| Compound | Space group | Case | experimental value | Functional | E_vac − E_CBM [eV] |
|---|---|---|---|---|---|
| rhombohedral germanium monoselenide | - | (112̄0) surface plane, 11.7 Å slab | GeSe (Pnma): electron affinity = 4.27 eV (ionisation energy less the band gap) | HSE06@PBE | 4.03 |
| WMoS₄ | Pmma | ultrathin sheet, 2-layer slab | - | rev-vdW-DF2 | 4.18 |
| indium(II) selenide | R3m | ultrathin sheet, layer count 1 | InSe (layered, R3m): electron affinity = 4.45 eV (few layers) | HSE06@PBE | 4.08 |
| Al₅InAs₆ | Cm | (010) surface plane, 18.3 Å slab | - | PBEsol | 4.41 |
| MoWTe₄ | C2/m | ultrathin sheet, layer count 1 | - | rVV10 | 3.90 |
| zirconium titanate | Pmma | (100) surface plane, 7.8 Å slab | - | HSE06 | 3.77 |
| calcium nitride chloride | R3̄m | (112̄0) surface plane, 9.0 Å slab | - | r2SCAN+D3(BJ)-ATM | 1.50 |
| sodium lanthanum oxide | I4₁/amd | (001) surface plane, 8.5 Å slab | - | HSE06@PBE | 1.05 |
| indium(II) sulfide | P6₃/mmc | ultrathin sheet, 2-layer slab | - | PBE0@PBE | 4.10 |
| YAlN₂ | R3m | (112̄0) surface plane, 3.4 Å slab | - | LDA | 2.22 |
| indium(III) phosphide | - | (110)-cut slab, thickness t ≈ 8 Å | - | r2SCAN | 3.94 |
| In₅P₃Sb₂ | I4̄m2 | (100) surface plane, 6.5 Å slab | - | PBEsol | 4.63 |
| strontium dicarbide-I | - | (110) surface plane, 8.7 Å slab | - | PBE | 2.80 |
| KMgSb | P4/nmm | (100) surface plane, 14.5 Å slab | - | vdW-DF-cx | 2.25 |
| LN | C2/c | (001) surface plane, 9.8 Å slab | LiNbO3 (R3c): electron affinity = 1.5 eV | r2SCAN+D3(BJ)-ATM | 3.27 |
| 2H-carborundum | P6₃mc | (101̄0) surface plane, 10.7 Å film with H-terminated surfaces | - | HSE06 | 1.84 |